Simulation summary

Formula & Space group & System & Functional & Result & experiment \\
\hline
carbon dioxide & Pa-3, #205 & - & DFT (r2SCAN) & volume 14.5 Å³ per atom & volume 14.82 Å³/atom (150 K, diffraction) \\
Ba$_2$BO$_3$Br & P-3m1, #164 & - & derived from the RPA on the volume (on PBEsol's orbitals) & theoretical density from the RPA equilibrium volume 4.74 g cm⁻³ & - \\
Bi$_5$PbIn$_4$ & R3m, #160 & spin-restricted & DFT (r2SCAN) & crystal density 7.34 g cm⁻³; atomisation energy per atom 2.42 eV atom⁻¹; DOS at the Fermi level 0.13 per eV per atom & - \\
Ga$_9$La$_4$Ge & Amm2, #38 & - & DFT (PBEsol) & net magnetic moment μ 0.00 μB/atom & - \\
half-Heusler PtTiGe & F-43m, #216 & - & DFT (r2SCAN) & calculated direct gap E$_g$^dir 1.98 eV & - \\
Nb$_3$Na$_3$Se$_2$S$_4$ & P-62m, #189 & - & HSEsol & ΔH$_f$ -1.33 eV atom⁻¹ & - \\
CoSbAs & Cc & - & DFT (r2SCAN) & net magnetic moment μ 0.00 μB/atom & - \\
SnNi$_2$KAs & P3m1, #156 & - & DFT (r2SCAN) & volume 22.4 Å³ per atom & - \\
Ag$_2$La$_2$O$_5$ & Pbam, #55 & - & DFT (r2SCAN) & net magnetic moment μ 0.00 μB/atom & - \\
Ni$_2$CaSi$_3$ & P4mm, #99 & - & DFT (r2SCAN) & ΔH$_f$ -0.55 eV atom⁻¹ & - \\
Cu$_2$Ni$_6$Co$_9$Y$_2$ & C2/m, #12 & - & DFT (r2SCAN) & crystal density 8.26 g cm⁻³; energy above the convex hull of competing phases 55 meV atom⁻¹; atomisation energy per atom 4.65 eV atom⁻¹; DOS at the Fermi level 0.71 per eV per atom & - \\
TlRbSe & P-43m, #215 & - & hybrid DFT (HSE06) & calculated band gap E$_g$ 2.15 eV & - \\
Mo$_2$VTiO$_6$ & R3, #146 & - & r2SCAN+U+rVV10 & volume 11.1 Å³ per atom & - \\
KSbTeO$_6$ & Imma, #74 & - & DFT (r2SCAN) & ΔH$_f$ -1.50 eV atom⁻¹ & - \\
iron carbonate & C2/c, #15 & - & r2SCAN+U & energy difference ΔE = E(AFM) − E(FM) with both states in the same structure -6.6 meV per magnetic atom; change in E$_{AFM}$ − E$_{FM}$ per 1% volume expansion 0.30 meV per magnetic atom; excess volume ΔV/V of the FM configuration over the antiparallel configuration 0.08 %; ratio of local moment magnitudes in the ferromagnetic state to those in the antiferromagnetic state 1.00; absolute value of the change in E(↑↓) − E(↑↑) for a volume expansion of 1% 0.30 meV per magnetic atom; unsigned relative volume change to equalize the energies of the two spin orders 21.8 % & - \\
Mn$_3$MgTe$_4$ & Fdd2, #43 & - & r2SCAN+rVV10 & site magnetic moment (max.) 4.39 μB; saturation magnetisation μ_0M_s 0.00 T; energy by which FM order is favored over the best competing order -115 meV per magnetic atom & - \\
PtNi$_2$O$_4$ & Cmmm, #65 & - & DFT (r2SCAN) & calculated band gap E$_g$ 2.28 eV & - \\
Ca2Ir2Ge & Immm & - & DFT (PBE) & ΔH$_f$ -0.57 eV atom⁻¹ & - \\
CdCuZr$_2$ & Fm-3m, #225 & - & DFT (PBE) & net magnetic moment μ 0.00 μB/atom & - \\
AlPb$_2$SbO$_6$ & Fm-3m, #225 & - & r2SCANh & volume 11.9 Å³ per atom & - \\
hexagonal Y(OH)3 & P63/m & - & DFT (r2SCAN) & crystal density 3.85 g cm⁻³; atomisation energy per atom 4.91 eV atom⁻¹ & density 3.9 g/cm³ \\
Ga$_2$EuH$_8$ & I4/m, #87 & - & DFT (r2SCAN) & site magnetic moment (max.) 6.73 μB; saturation magnetisation μ_0M_s 0.46 T; energy by which FM order is favored over the best competing order 2 meV per magnetic atom & - \\
ScCo2 & P63/mmc & - & DFT (r2SCAN) & crystal density 6.55 g cm⁻³; energy above the convex hull of competing phases -45 meV atom⁻¹; atomisation energy per atom 4.76 eV atom⁻¹; DOS at the Fermi level 0.83 per eV per atom & - \\
NiCoF6 & P21/c & - & r2SCAN+U & site magnetic moment (max.) 1.70 μB; saturation magnetisation μ_0M_s 0.39 T; energy by which FM order is favored over the best competing order 14 meV per magnetic atom & - \\
KLuMnSe3 & Cmcm & - & hybrid DFT (HSE06) & calculated band gap E$_g$ 2.95 eV & - \\
Hf3Pb2C2 & P-3m1 & no spin & DFT (r2SCAN) & volume 18.9 Å³ per atom & - \\
hafnium oxysulfide & P2$_1$3, #198 & - & r2SCAN+rVV10 & volume 15.1 Å³ per atom & - \\
MoTiGdN$_4$ & C2/m, #12 & - & DFT (r2SCAN) & shear elastic modulus 108 GPa; modulus of elasticity in tension 276 GPa & - \\
W$_2$Ti$_5$B$_{10}$C$_2$ & R-3m, #166 & - & DFT (r2SCAN) & crystal density 7.28 g cm⁻³; energy above the convex hull of competing phases 66 meV atom⁻¹; atomisation energy per atom 6.98 eV atom⁻¹; DOS at the Fermi level 0.20 per eV per atom & - \\
MgB7 & Imma & - & DFT (r2SCAN) & volume 7.9 Å³ per atom & volume 7.95 Å³/atom (293 K, diffraction) \\
Fe$_4$YLa & F-43m, #216 & - & DFT (PBE) & site magnetic moment (max.) 2.22 μB; saturation magnetisation μ_0M_s 0.89 T; absolute spin polarisation at the Fermi level 64 %; energy by which FM order is favored over the best competing order 90 meV per magnetic atom & - \\
HgPbO$_3$ & R3c, #161 & - & DFT (r2SCAN) & crystal density 10.75 g cm⁻³; energy above the convex hull of competing phases 33 meV atom⁻¹; atomisation energy per atom 3.07 eV atom⁻¹; DOS at the Fermi level 0.05 per eV per atom & - \\